Simulation summary

Within PET-OMAD-S (machine-learned potential), Al₅InAs₆ (P-31m, #162) is found to have a formation energy of -0.19 eV atom⁻¹.

Sr4BiTe2Br (I4/mmm) was studied in PET-OMat-S (machine-learned potential), where its V/N equals 38.0 A^3/atom.

Sr3CaSe8 (P2) was studied in LAK, where its computed energy band gap equals 1.19 eV.

CaAgRhH₆ (F-43m, #216) (ε_[001] = -0.75%, uniaxial) was studied in DFT (r2SCAN), where its computed energy band gap equals 2.54 eV.

1T-HfS2 (P-3m1) was studied in HSE12s, where its computed energy band gap equals 1.88 eV. When it is measured, the band gap is 2.06 eV (20 K, transmittance and thermoreflectance).

Ti₄WCo₃ (P4/mmm, #123) was studied in EAM (force field), where its V/N equals 14.9 A^3/atom.

Within hybrid DFT (HSE06), Y₄AgZn (P4/mmm, #123) is found to have a DOS near EF (about ±0.2 eV) of 0.705 states/eV per atom.

Rb₂In₂PbSn (P4mm, #99) ([001]–[110] shear strain: +3.6%) was studied in DFT (r2SCAN), where its strain energy per atom equals 1.002 meV atom⁻¹ and its shear stress component equals 0.251 GPa.

Within r2SCAN+D3(BJ), vacancy-ordered double perovskite Rb₂SnCl₆ (Fm-3m, #225) (ε_[001] = +1%, uniaxial) is found to have a lowest optical-branch frequency at the BZ center (negative for an imaginary mode) of 30.08 cm⁻¹, a mean clamped-ion dielectric constant of 2.809, a long-wavelength refractive index n∞ averaged over polarisation directions of 1.676 and an optical anisotropy Δn (ne − no) of 0.000. In experiments on unstrained Rb2SnCl6 (Fm-3m), the refractive index is 1.665 (powder, at 589 nm, grain immersion in white light).

Within DFT (LDA), InAsS (P2₁/m, #11) (ε_[100] = +1.6%, uniaxial) is found to have a strain energy per atom of 1.076 meV atom⁻¹ and an axial stress under uniaxial loading (tensile positive) of 1.091 GPa.

Co₂PdPtNi₈ (C2/m, #12) was studied in DFT (r2SCAN), where its DOS near EF (about ±0.4 eV) equals 1.013 states/eV per atom, its spin polarisation in the vicinity of the Fermi level equals -73.47 %, its highest Γ-point phonon frequency of the simulation cell equals 282.8 cm⁻¹ and its highest spin magnetic moment among all atomic sites equals 2.063 μ_B.

Cu₅Au (C2/m, #12) was studied in hybrid DFT (HSE06), where its DOS near EF (about ±0.2 eV) equals 0.225 states/eV per atom.

Within EAM (force field), L12 TiAl₃ (Pm-3m, #221) ((001) biaxial strain, ε = -0.5%) is found to have a lowest optical-branch frequency at the BZ center (negative for an imaginary mode) of 228.4 cm⁻¹.

Within DFT (PBEsol), MgHfPtZn (F-43m) (at 15 GPa) is found to have a V/N of 15.1 A^3/atom.

Within RPA@PBEsol, MnCu₂Al Heusler alloy (remark: doubtful: it includes the strain energy of another functional's geometry) is found to have a formation energy of -0.19 eV atom⁻¹.

Within DD-r2SCANH, SiO₂ (C222₁, #20) is found to have a computed Eg (direct) of 10.57 eV. Experimentally, SiO2 (P42/mnm) has an optical gap of 8.75 eV (single crystal, 290 K, optical absorption threshold).

Within DFT (PBEsol), Ga3Al2PSb4 (R3m) is found to have a V/N of 27.1 A^3/atom.

CsScTe₂ (P6₃/mmc, #194) was studied in BEEF-vdW, where its formation energy equals -1.25 eV atom⁻¹.

Within hybrid DFT (HSE06), CdInGaSe₂Te₂ (C2, #5) (at a pressure of 4 GPa) is found to have a V/N of 28.2 A^3/atom.

Nb₂Mn₃Ge (R-3m, #166) was studied in DFT (r2SCAN), where its formation energy equals -0.19 eV atom⁻¹.

Within DFT (PBEsol), MoRu (Pmma) is found to have a DOS near EF (about ±0.2 eV) of 1.222 states/eV per atom and a Fermi velocity averaged over the Fermi surface of 3.604 10⁵ m/s.

Within AM05, Ga5P2As3 (Imm2) is found to have a hole eff. mass (directional harmonic avg.) of 0.147 m_0.

Within OFR2, A15 Nb₃Ge (Pm-3n, #223) (ε_[001] = -1.5%, uniaxial) is found to have a computed energy band gap of 0.00 eV. Experiment gives unstrained Nb3Ge (Pm-3n) a band gap of 0 eV (a metal, no gap).

Within hybrid DFT (HSE06), Cs2Mg2Au2Se3S (Cm) (remark: doubtful: it includes the strain energy of another functional's geometry) is found to have an energy of mixing ΔE_mix (reference states: CsMgAuS₂ and CsMgAuSe₂, both in space group Cmme) of 1.285 meV atom⁻¹.